Calculated properties

DFT (r2SCAN) gives manganese(II) tungstate in No. 13 a volume of 11.4 Å³/atom. Experimentally, it has a volume of 11.58 Å³/atom (diffraction). DFT (r2SCAN) gives CdCu2GeTe3S in No. 8 a volume of 26.2 Å³/atom. r²SCAN+rVV10 predicts that Be5Te3Se2 in No. 5 (temperature: 300) has a lattice thermal conductivity along c at 300 K by the Boltzmann equation in r2SCAN of 37.29 W/(m K). r²SCAN+rVV10 gives In2AlP3 in I-4m2 an energy of formation of -0.46 eV/atom. DFT (r2SCAN) predicts that the (110) face of iron cobalt germanide (Fe4CoGe) in No. 123 has a work function of 4.70 eV. DFT (r2SCAN) gives intermetallic SrAg2Bi2 in No. 129 (remark: with spin-orbit coupling) an energy above competing phases of 63 meV/atom. r²SCAN+rVV10 gives lead tin telluride (Pb3SnTe4) in No. 160 a lattice thermal conductivity in its best direction at 300 K by the Boltzmann equation in r2SCAN of 1.58 W/(m K). DFT (r2SCAN) gives strontium orthostannate in No. 138 a density of 5.71 g/cm³, an energy above competing phases of -11 meV/atom and a cohesive energy of 5.24 eV/atom. DFT (r2SCAN) gives intermetallic Y3Ga11 in No. 71 a highest vibration at Γ, without the longitudinal shift of 236 cm⁻¹, a lowest optical vibration of 28 cm⁻¹ and a frequency of Y in step with its own copies of 120.1 cm⁻¹. hybrid DFT (HSE06) gives wurtzite LiBr in P63mc a calculated band gap of 6.13 eV. Experimentally, LiBr (Fm-3m) has a band gap of 7.9 eV. DFT (r2SCAN) gives the (11-20) face of keithconnite (Pd20Te7) a work function of 4.63 eV. DFT (r2SCAN) gives the (110) surface of InMo4O6 in P4/mbm a surface energy of 0.85 J/m2. PBEsol, with HSE06's band energies predicts that gallium aluminum nitride (GaAlN2) in No. 156 has an acoustic phonons' share of the electrons' resistance, to the nearest 5% of 30 %, a momentum relaxation time of electrons of 160 fs, an electron mobility from full matrix elements, along the best axis of 1200 cm²/(V s), a size of the Seebeck coefficient with 10¹⁸ electrons per cm³, by that model of 290 μV/K, an electrons' density-of-states mass on HSE06's bands of 0.25 mₑ and an electron mobility in the basal plane, where the crystal is tetragonal, trigonal or hexagonal of 1200 cm²/(V s). r²SCAN+rVV10 gives intermetallic La3Ir2Zn3 in No. 63 an energy of formation of -0.56 eV/atom. hybrid DFT (HSE06) gives neodymium dioxycarbonate in No. 63 a density of 5.82 g/cm³ and an energy above competing phases of -37 meV/atom. In the lab, Nd2O2(CO3) (P63/mmc) shows a density of 5890 kg/m³. DFT (r2SCAN) gives GaMg2SbO6 in No. 146 an electronic permittivity of 3.67, a lowest optical vibration at Γ of 200 cm⁻¹, a highest vibration at Γ, with the longitudinal shift of 753 cm⁻¹ and a mean frequency of the polar vibrations of 312 cm⁻¹. r²SCAN+rVV10 gives intermetallic MgIr2 in No. 194 a density of 14.11 g/cm³, an energy above competing phases of 29 meV/atom, a cohesive energy of 5.94 eV/atom and a states at Fermi level of 0.72 per eV per atom. r²SCAN+rVV10 predicts that lead squarate in No. 140 has a highest vibration at Γ, without the longitudinal shift of 1809 cm⁻¹, a scattering efficiency of the strongest Raman line between 120 and 400 cm⁻¹ of 1151.8 10⁻⁹ per cm and steradian, a share of the strongest Raman line between 120 and 400 cm⁻¹ in the spectrum's area of 34 % and a scattering efficiency of all the Raman lines between 120 and 400 cm⁻¹, longitudinal ones aside of 2302.1 10⁻⁹ per cm and steradian. r²SCAN+rVV10 gives the (110) face of cadmium tin selenide (Cd2SnSe4) in No. 82 a surface energy of 0.69 J/m2. perturbation theory (r²SCAN) gives In2CdGeN4 in No. 31 (temperature: 300, bands: hse06, carriers: holes, doping: 19) an electronic permittivity, as AMSET was given it of 7.2. AMSET without the carriers' screening of phonons (r²SCAN's bands fitted to HSE06's, with spin-orbit coupling) gives Al2Cu2Te3Se in No. 5 a Seebeck coefficient with 10¹⁹ electrons per cm³ at 900 K by AMSET of -284 μV/K, a rate at which polar phonons scatter electrons in the pure crystal at 900 K of 54.2 per ps and a share of polar phonons in the pure crystal's scattering of electrons at 900 K of 93 %. DD-r²SCANH with spin-orbit coupling predicts that silver cadmium indium sulfide (AgCdInS3) in No. 8 has a calculated band gap of 1.55 eV. DFT-PBEsol gives intermetallic Mg2Ni3Sn2 in No. 160 a bulk modulus of 106 GPa. Boltzmann equation in the hybrid HSE06 predicts that FeAs2O6 in No. 162 (remark: without scattering by spins) has a ratio of the best direction's lattice thermal conductivity to the worst's at 300 K by the Boltzmann equation in HSE06 of 2.71, a lattice thermal conductivity in its worst direction at 300 K by the Boltzmann equation in HSE06 of 8.07 W/(m K) and a mean lattice thermal conductivity in HSE06 at 300 K of 16.88 W/(m K). DFT (r2SCAN) gives the (111) face of BeGeN2 in No. 122 (remark: may be polar) a surface energy of 2.88 J/m2. DFT (r2SCAN) predicts that LaSc4Ag5 in P4/mmm has a resistivity at 300 K of a square wire 8 nm wide in r2SCAN, with any correction for spin-orbit coupling of 33.9 μΩ cm, a Drude lifetime of the electrons at 300 K in r2SCAN, with any correction for spin-orbit coupling of 7.0 fs, a phonon-limited resistivity at 77 K by Ziman's formula in r2SCAN, with any correction for spin-orbit coupling of 7.83 μΩ cm, a plasma energy in r2SCAN, with any correction for spin-orbit coupling of 4.43 eV, a rise of the phonon-limited resistivity with temperature at 300 K of 0.343 % per K and a ratio of the highest to the lowest resistivity by direction in r2SCAN, with any correction for spin-orbit coupling of 2.69. hybrid DFT (HSE06) predicts that Y3Ga5O12 in Ia-3d has a volume of 11.6 Å³/atom. When it is measured, the volume is 11.55 Å³/atom (diffraction). r²SCAN+U gives nickel cobalt vanadium oxide (NiCoV4O12) in No. 5 an energy of formation of -2.12 eV/atom. r²SCAN+rVV10 gives the (212) face of yttrium tungsten nitride (YWN2) in No. 62 a surface energy of 2.27 J/m2. DFT (r2SCAN) gives indium molybdenum oxide (In6MoO12) in No. 148 a lattice thermal conductivity in its best direction at 300 K by the Boltzmann equation in r2SCAN of 2.52 W/(m K). hybrid DFT (HSE06) gives Cu3ZnV4O14 in P1 (temperature: 300) a share of the heat-carrying phonons' scattering that is by four-phonon collisions at 300 K by the Boltzmann equation in HSE06 of 28.6 % and a free path beyond which half of the heat is carried at 300 K by the Boltzmann equation in HSE06 of 9.7 nm. r²SCAN+rVV10 predicts that Ra2ZrS4 in I4/mmm has a lattice thermal conductivity along a at 300 K by the Boltzmann equation in r2SCAN of 2.32 W/(m K), a lattice thermal conductivity along b at 300 K by the Boltzmann equation in r2SCAN of 2.32 W/(m K), a lattice thermal conductivity along c at 300 K by the Boltzmann equation in r2SCAN of 1.50 W/(m K), a free path beyond which half of the heat is carried at 300 K by the Boltzmann equation in r2SCAN of 7.0 nm, a mean lattice thermal conductivity with one isotope of each element at 300 K by the Boltzmann equation in r2SCAN of 2.06 W/(m K) and a share of the heat-carrying phonons' scattering that is by four-phonon collisions at 300 K by the Boltzmann equation in r2SCAN of 12.0 %.